{"compound": "Ga3Ni5", "space_group": "Cmmm", "system": "+1% [001] uniaxial strain", "method": "DFT-PBEsol", "a-axis length [Å]": 6.624, "unit-cell parameter b [Å]": 7.417, "cell length c [Å]": 3.732, "density [g/cm^3]": 9.104, "average nearest-neighbor distance [Å]": 2.434, "min. Ni–1NN distance [Å]": 2.381, "observed": "Ga3Ni5 (Cmmm): a = 6.72, b = 7.53, c = 3.77 Å (diffraction, on the paper's own axes)"}